Calculated properties

Q: What does r²SCAN give for UWO5 [#17]?
A: The density is 8.41 g/cm³, the energy above competing phases is 4 meV/atom and the cohesive energy is 6.85 eV/atom.

Q: What does r²SCAN give for LiInSi2O6 [C2/c]?
A: The largest acousto-optic figure of merit for longitudinal sound is 0.39 10⁻¹⁵ s³/kg, the largest Brillouin figure n⁷p²/ρv is 24.1 10⁻⁹ m² s/kg, the change of the mean refractive index with pressure is 1.01 10⁻³ per GPa and the largest stress-optic coefficient is 4.92 per TPa.

In experiments on RuGa (Pm-3m), the volume is 13.64 Å³/atom (diffraction).
Task: estimate the r²SCAN result for CsCl-type RuGa.
Answer: volume 13.5 Å³/atom

Task: estimate the r²SCAN result for LiAg3O2 [#72].
Answer: bulk modulus 80 GPa

Task: estimate the r²SCAN result for SrCa2AlN3 [#14].
Answer: shear modulus 52 GPa and Young's modulus 133 GPa

Q: What does r²SCAN give for Ca2RhZn6 [#164]?
A: The bulk modulus is 71 GPa.

Task: estimate the r2SCAN+U result for PdMoO4 [#2].
Answer: shear modulus 44 GPa and Young's modulus 116 GPa

Task: estimate the r²SCAN result for NpIn3 [#221].
Answer: volume 24.9 Å³/atom

Q: What does r²SCAN give for the WMo2O6 (210) surface [#136]?
A: The surface energy is 1.36 J/m2.

Q: What does r2SCAN+rVV10 give for the (110) surface of pyrochlore La2Hf2O7 [Fd-3m]?
A: The surface energy is 1.63 J/m2.

Task: estimate the HSE06 result for InGaO2 [#166].
Answer: computed band gap 0.00 eV

Q: What does r²SCAN give for Zr3Mn2Ga6 [#59]?
A: The shear modulus is 73 GPa and the Young's modulus is 177 GPa.

Task: estimate the a calculation of effective masses (r2SCAN on HSE06's structure, without spin-orbit coupling) result for InAlSeS2 [#36].
Answer: density-of-states mass of the electrons 0.41 mₑ, density-of-states mass of the holes 3.96 mₑ, mean hole mass 2.35 mₑ, electrons' least distance to the next band, among the states near their edge 0.76 eV, electron mass in the lightest direction 0.38 mₑ and electron mass in the heaviest direction 0.55 mₑ

Q: What does Boltzmann equation in the hybrid HSE06+D3 give for ScInTe3 [#36] (remark: relaxed again to a b axis 6% shorter than its try's)?
A: The ratio of the best direction's lattice thermal conductivity to the worst's at 300 K by the Boltzmann equation in HSE06 is 4.49, the share of the lattice thermal conductivity that is tunnelling between modes at 300 K by the Boltzmann equation in HSE06 is 2.54 %, the mean width of the phonons, as a share of their frequency, at 300 K by the Boltzmann equation in HSE06 is 1.55 %, the lattice thermal conductivity in HSE06 at 300 K in the worst direction is 0.89 W/(m K) and the mean lattice thermal conductivity at 300 K by the Boltzmann equation in HSE06 is 2.50 W/(m K).

In the lab, Fe0.8Ni0.2 (alloy) shows a saturation moment per atom of 2.22 μB.
Task: estimate the r²SCAN result for Fe4Ni [#166].
Answer: magnetic moment 2.42 μB/atom

Task: estimate the r²SCAN result for HgInPSe [#160].
Answer: lattice thermal conductivity along a at 300 K by the Boltzmann equation in r2SCAN 2.48 W/(m K), lattice thermal conductivity along b at 300 K by the Boltzmann equation in r2SCAN 2.48 W/(m K), lattice thermal conductivity along c at 300 K by the Boltzmann equation in r2SCAN 1.31 W/(m K), free path beyond which half of the heat is carried at 300 K by the Boltzmann equation in r2SCAN 15.7 nm, mean lattice thermal conductivity with one isotope of each element at 300 K by the Boltzmann equation in r2SCAN 2.10 W/(m K) and share of the heat-carrying phonons' scattering that is by four-phonon collisions at 300 K by the Boltzmann equation in r2SCAN 30.0 %

Task: estimate the r2SCAN+rVV10 result for Ag2HgGeTe4 [#82].
Answer: volume 31.7 Å³/atom

Experiment gives Cr3B2 (phase not stated) a density of 6.1 g/cm³.
Q: What does r²SCAN give for Cr3B2 [#127]?
A: The density is 6.64 g/cm³, the energy above competing phases is 34 meV/atom, the cohesive energy is 4.87 eV/atom and the states at Fermi level is 0.77 per eV per atom.

Q: What does an independent-particle absorption spectrum (r2SCAN, shifted to HSE06's gap) give for chalcopyrite cadmium germanium phosphide?
A: The computed height of the onset of absorption above the band gap is 0.21 eV.

Task: estimate the PBE0 result for BiAl(BO3)2 [C2].
Answer: electronic permittivity 2.73, lowest optical vibration at Γ 111 cm⁻¹ and highest vibration at Γ, with the longitudinal shift 1519 cm⁻¹

Q: What does HSEsol give for Cu2TiSe3 [#12]?
A: The volume is 18.8 Å³/atom.

Q: What does r2SCAN+rVV10 give for ZrSn2Se4 [#55]?
A: The volume is 28.5 Å³/atom.

Q: What does r²SCAN give for YAuGe [P63mc]?
A: The bulk modulus is 100 GPa.

In the lab, BiFeO3 (R3c) shows a density of 8.39 g/cm³ (polycrystal, X-ray).
Task: estimate the r²SCAN result for R-phase bismuth ferrite.
Answer: density 8.34 g/cm³, energy above competing phases 8 meV/atom and cohesive energy 4.57 eV/atom

Q: What does r²SCAN give for In4Sb2Se9 [P-3c1]?
A: The lattice thermal conductivity along a at 300 K by the Boltzmann equation in r2SCAN is 0.74 W/(m K), the lattice thermal conductivity along b at 300 K by the Boltzmann equation in r2SCAN is 0.74 W/(m K), the lattice thermal conductivity along c at 300 K by the Boltzmann equation in r2SCAN is 0.90 W/(m K), the free path beyond which half of the heat is carried at 300 K by the Boltzmann equation in r2SCAN is 11.3 nm, the mean lattice thermal conductivity with one isotope of each element at 300 K by the Boltzmann equation in r2SCAN is 0.80 W/(m K) and the share of the heat-carrying phonons' scattering that is by four-phonon collisions at 300 K by the Boltzmann equation in r2SCAN is 10.3 %.

Q: What does r²SCAN give for K5BiO5 [#5]?
A: The shear modulus is 18 GPa and the Young's modulus is 46 GPa.

Task: estimate the r²SCAN result for Ni3InGe2 [P6/mmm].
Answer: bulk modulus 144 GPa

Q: What does r2SCAN, for the best-conducting or the mean polarisation give for Sr3Rh2O7 [#68]?
A: The energy of the lowest plasmon for the best-conducting or the mean polarisation is 0.80 eV.

Task: estimate the r2SCAN+rVV10 result for the LaSnBi (151) surface [#63].
Answer: surface energy 1.00 J/m2

Task: estimate the r²SCAN result for IrBi3 [#62].
Answer: magnetic moment 0.00 μB/atom

Task: estimate the r²SCAN result for Sr3Ag4Sn4 [#71].
Answer: magnetic moment 0.00 μB/atom

Q: What does PBEsol, with HSE06's band energies give for cotunnite-type barium bromide chloride?
A: The acoustic phonons' share of the electrons' resistance, to the nearest 5% is 5 %, the momentum relaxation time of electrons is 4 fs, the electron mobility from full matrix elements, along the best axis is 10 cm²/(V s), the size of the Seebeck coefficient with 10¹⁸ electrons per cm³, by that model is 470 μV/K, the electrons' density-of-states mass on HSE06's bands is 0.85 mₑ and the acoustic phonons' share of the holes' resistance, to the nearest 5% is 5 %.